Simulation summary

GGA-PBEsol run on δ-Ni2Al3 [P-3m1] finished: volume = 13 Å^3/atom
r²SCAN run on yttrium niobate [Cmmm] finished: volume = 13 Å^3/atom; vs measured: YNbO4 (C2/c): volume = 12.22 Å³/atom (diffraction)
OFR2 run on zinc-blende CdSe [F-43m] finished: volume = 28 Å^3/atom; vs measured: CdSe (P63mc): volume = 28.05 Å³/atom (diffraction)
PET-MAD-S 1.6 (machine-learned potential) run on BaPdZnGa [R3m] finished: volume = 24 Å^3/atom
GGA-PBEsol run on NiAlGe [F-43m] finished: volume = 15 Å^3/atom
HSE06+D3(BJ) run on SnSTe [P6₃mc], +1% uniaxial strain along [1-100] finished: volume = 25 Å^3/atom
r2SCAN+SOC run on Sn3Be3Se4Te2 [P3m1] finished: volume = 29 Å^3/atom
GGA-PBEsol run on BiTeS [C2/m] finished: volume = 30 Å^3/atom
GGA-PBEsol run on La4Sn3Ge [Cm] finished: volume = 30 Å^3/atom
r²SCAN run on lithium aluminum disulfide [R-3m] finished: volume = 19 Å^3/atom
SevenNet-0 (machine-learned potential) run on RbInO₂ [R-3m] finished: volume = 16 Å^3/atom
PET-MAD-S 1.6 (machine-learned potential) run on MgZn₄Te₄S [I-4] finished: volume = 27 Å^3/atom
HSE run on YCoAl₂ [Cmcm], +1.5% uniaxial strain along [100] finished: volume = 18 Å^3/atom
rVV10 run on LiS₈ [P-1], at 6 GPa finished: volume = 18 Å^3/atom
PET-OMat-S (machine-learned potential) run on Cu₂CdSiS₂Te₂ [C2], +1% uniaxial strain along [001] finished: volume = 24 Å^3/atom
GGA-PBEsol run on Fe2As2O7 [C2/m] finished: volume = 12 Å^3/atom
r²SCAN run on TiPt₂ [Cmcm] finished: volume = 15 Å^3/atom
HISS run on Cu₃AsS₄ [P-43m], -2% uniaxial strain along [110] finished: volume = 18 Å^3/atom; vs measured: unstrained Cu3AsS4 (Pmn21): volume = 18.37 Å³/atom (diffraction)
SCAN run on PbSiGe6 [I-4] finished: volume = 24 Å^3/atom
r²SCAN run on LaYSeTe [R3m] finished: volume = 29 Å^3/atom
r²SCAN run on Cs₂SrZn₂S₄ [C2/m] finished: volume = 28 Å^3/atom
HISS run on Co₃Si [P6₃/mmc], +3% biaxial strain in the (10-10) plane finished: volume = 10 Å^3/atom
GGA-PBEsol run on Ti₆WO₁₂ [R-3] finished: volume = 10 Å^3/atom
r2SCAN+rVV10 run on Nb₅Fe [P4/mmm] finished: volume = 17 Å^3/atom